When CoNi3 [Cmmm] is calculated with PBEsol, the DOS within ~0.4 eV of E$_{F}$ is 1.331 states/eV per atom, the near-E$_{F}$ spin polarization is -70.45 % and the max. atomic spin moment m$_{s}$ is 1.676 μB. In experiments on CoNi3 (alloy, Fm-3m), the ordered moment is 1.9 μB (for Co, neutron diffuse scattering).